We ran B3LYP on KTA (KTiO(AsO4)) (remark: of the electrons alone, at long wavelengths) and found that its optical refractive index is 1.79 and its birefringence δ is 0.0764. In the lab, KTiO(AsO4) (Pna21) shows a size of the birefringence of 0.0863 (at 1064 nm).

We ran vdW-DF2 on A15 Mo3Ga and found that its volume per atom is 16.3 A^3/atom. In experiments on it, the volume is 15.06 Å³/atom (30 K, diffraction).

When ErAu [Pm-3m, No. 221] is calculated with r2SCAN+D4, the unit cell dimension a is 3.525 Å. In experiments on ErAu (Pm-3m), a = 3.535 Å (CsCl type, 298 K).

We ran MS2 on rock-salt PbTe [Fm-3m] and found that its computed smallest valence-to-conduction band separation at the same k-point is 0.72 eV. As measured, it has a smallest direct gap of 0.32 eV (rocksalt, 300 K, direct).

When Tl2Hg3Te4 [C2/c, No. 15] is calculated with revPBE+D3, the computed band-gap energy is 0.43 eV. Measurements on it find an optical gap of 0.9 eV (at an unstated temperature).

When AlSb [F-43m] is calculated with vdW-DF3-opt2, the orientation-averaged shear modulus G is 29.3 GPa, the orientation-averaged Young's modulus is 73.8 GPa, the ν_iso is 0.261, the single-crystal elastic constant C11 is 78.3 GPa, the single-crystal elastic constant C12 is 38.1 GPa and the single-crystal elastic constant C13 is 38.1 GPa. Measurements on it find a shear modulus of 31.1 GPa (zincblende, isotropic polycrystal average), a Young's modulus of 83 GPa (polycrystal, 298 K), a Poisson's ratio of 0.26 (polycrystal, 298 K), a C11 of 89.39 GPa (sphalerite, 300 K, ultrasonic wave propagation) and a C12 of 43.41 GPa (zinc blende, 300 K).

We ran optB86b-vdW on tetrahedrite Cu12Sb4S13 and found that its unit cell dimension a is 10.303 Å. In experiments on Cu12Sb4S13 (I-43m), a = 10.327 Å (tetrahedrite).

We ran RPBE on K4Nb2S11 [Pca2_1, No. 29] and found that its unit cell dimension a is 13.976 Å, its unit-cell edge length b is 7.824 Å and its unit cell dimension c is 19.119 Å. Measurements on K4Nb2S11 (Pca21) find a = 13.107, b = 7.471, c = 17.966 Å (293 K, diffraction, on the paper's own axes).

When portlandite (Ca(OH)2) is calculated with LDA, the single-crystal elastic constant C33 is 72.8 GPa, the single-crystal elastic constant C44 is 14.7 GPa and the single-crystal elastic constant C66 is 39.2 GPa. Measurements on Ca(OH)2 (P-3m1) find a C33 of 35.4 GPa (single crystal, Brillouin scattering), a C44 of 12 GPa (single crystal, Brillouin scattering) and a C66 of 31.55 GPa (portlandite).

When delta-CsPbI3 [Pnma, No. 62] is calculated with r2SCAN+D4, the computed band-gap energy is 2.87 eV.

We ran optB88-vdW on β-MgMoO4 [C2/m] and found that its volume per atom is 13.6 A^3/atom. When it is measured, the volume is 13.23 Å³/atom (293 K, diffraction).

We ran vdW-DF3-opt2 on trirutile-type NiTa2O6 and found that its Ni spin moment is 1.52 Bohr magnetons. Experimentally, it has an ordered moment of 1.6 μB (for Ni, 1.5 K, neutron powder diffraction).